- stannite ZnCu2GeSe4, +2% uniaxial strain along [110]: PET-OMAD-S (machine-learned potential) strain energy per atom 1.884 meV per atom, σ_uniaxial (tensile > 0) 1.442 GPa
- CuAsSe4 [#15]: PET-OMAD-S (machine-learned potential) (remark: doubtful: it relaxed to a cell whose proportions differ from the given one's by over 8%) lowest optical phonon frequency at Γ (imaginary shown as negative) -77.40 cm-1
- Al4CuCo3 [#123]: MACE-MPA-0 (machine-learned potential) polycrystalline shear modulus in the Voigt-Reuss-Hill approximation 88.69 GPa, Young's modulus E in the Hill approximation 227.1 GPa, elastic constant C11 262.2 GPa, elastic constant C12 124.0 GPa, elastic constant C13 137.9 GPa, elastic constant C33 227.0 GPa
- AlZn3La [#107], +1.6% uniaxial strain along [110]: DFT (r2SCAN) strain averaged over the two transverse directions -0.461 %
- VBaF6 [#148]: optB88-vdW+SOC magnetic moment per atom 0.1 μB per atom
- FeYb2H6 [#225]: hybrid DFT (HSE06) V/N 9 Å^3/atom
- ordered In0.5Al0.5S0.25Te0.75 [#156], -1% biaxial strain in the (0001) plane: r2SCAN+D3(BJ) calculated electronic band gap 1.0 eV
- C12H4Br4O2 [#14]: mTASK calculated min. direct gap 1.463 eV
- PtFeBaP2 [#22], -3% uniaxial strain along [110]: HSE12 magnetic moment per atom 0.0 μB per atom
- Al6W2Mo [#21]: DFT-PBEsol (remark: doubtful: two programs disagree under PBEsol) extinction coefficient k at 589 nm 2.389
- CaLa2RhO6 [R-3]: MACE-MPA-0 (machine-learned potential) elastic constant C44 32.49 GPa, Poisson's ratio from the Hill-averaged bulk and shear moduli 0.339, isotropic aggregate VP 5.034 km s⁻¹, aggregate shear-wave velocity VS 2.486 km s⁻¹, Debye characteristic temperature from elastic data 344.8 K
- Rb2PbTe2 [Ibam]: DFT (r2SCAN) (remark: doubtful) average electron effective mass 0.93 m_0
- BeZn4S5 [R3m]: DFT (r2SCAN) unit-cell parameter a 3.741 Å, cell length c 45.94 Å, crystallographic density Dx 3.855 g/cm^3, average nearest-neighbor distance 2.262 Å
- Cu4PtCo2 [#1]: DFT (r2SCAN) near-Fermi-level density of states (DOS, window half-width ≈ 0.2 eV) 0.518 states/eV per atom, spin polarisation near the Fermi level -46.52 %, highest spin moment of any atom 1.958 Bohr magnetons
- As2SSe2 [#12], at 0.5 GPa: r2SCAN+D3(BJ) V/N 23 Å^3/atom
- Cu2BaGe [#194]: DFT (LDA) near-Fermi-level density of states (DOS, window half-width ≈ 0.2 eV) 0.411 states/eV per atom
- NaBiS2 [Cmmm]: PET-MAD-S 1.6+D3(BJ) (machine-learned potential) K0 48 GPa
- anorpiment (As2S3), at 1 GPa: r2SCAN+D3(BJ) threshold energy for strong absorption (10 per micrometer) 2.701 eV, 589 nm reflectivity 26.83 %, refractive index at a wavelength of 589 nm 3.149, extinction coefficient k at 589 nm 0.010, refractive index at a wavelength of 193 nm 1.932, extinction coefficient k at 193 nm 2.009 [measured: As2S3 (amorphous, glass) at ambient pressure: refractive index 2.3815 (at 10000 nm)]
- C2H6Cl5TaTe [#36], at 4 GPa: r2SCAN+rVV10 V/N 15 Å^3/atom [measured: C2H6Cl5TaTe (Cmc21) at ambient pressure: volume 17.25 Å³/atom (100 K, diffraction)]
- Cu7Ag [#225]: N12 formation energy from the elements 0.1 eV/atom
- MnNb2O6 [P42/mnm], on the lattice of CuNb2O6: hybrid DFT (HSE06) magnetic moment per atom 0.6 μB per atom
- AgAlMo8Nb4Ti2 [#12], -1.6% uniaxial strain along [100]: MACE-MPA-0 (machine-learned potential) V/N 17 Å^3/atom
- Ga2MgTe4 [#42]: BLYP+D3(BJ) calculated electronic band gap 0.6 eV
- HfGe3O8 [P-1], P-1 order with 41% unlike pairs: hybrid DFT (HSE06) calculated electronic band gap 4.6 eV